DFT results

rev-vdW-DF2 gives Re2P [Pnma] an elastic constant C33 of 508 GPa, an elastic constant C44 of 211 GPa and an elastic constant C66 of 178 GPa.
DFT-LDA gives ZnTe [F-43m] an elastic constant C33 of 78.0 GPa, an elastic constant C44 of 35.1 GPa and an elastic constant C66 of 35.1 GPa. As measured, it has a C44 of 30.8 GPa (cubic).
r2SCAN+rVV10 predicts that dithallium tritelluride [Cc] has a cohesive energy of 2.62 eV per atom.
r2SCANh gives alpha-aluminum hydride a volume of 8.3 Å³ per atom. As measured, AlH3 (Pnnm) has a volume of 9.52 Å³/atom (293 K, diffraction).